Simulation summary

At the PET-OMAD-S (machine-learned potential) level, alpha-quartz SiO2 (space group P3_221) (P = 1.5 GPa) (remark: without LO-TO splitting) shows a highest-frequency Γ mode without LO–TO splitting of 1118 1/cm. Measurements on SiO2 (P3221) at ambient pressure find a highest zone-centre phonon of 1157 cm⁻¹ (1.5 K, infrared reflectivity fit).